First-principles data

CdI2-type hafnium(IV) selenide, uniaxially strained by +3% along [0001]
functional: HSE06+D3
theoretical E_gap: 1.1 eV
expt.: unstrained HfSe2 (P-3m1): band gap = 1.0 eV (295 K, scanning tunnelling spectroscopy)

Br1 Cs2 N3 in P4/mbm, tetragonal
functional: HSE
theoretical E_gap: 5.3 eV

Ag4 Sr1 in I4/mmm, tetragonal, -0.8% (100) biaxial strain
functional: GGA-PBEsol
theoretical E_gap: 0.0 eV

Cs2 Hg1 Rb2 Sb2 in R-3m, rhombohedral
functional: PBEsol+D3
theoretical E_gap: 0.7 eV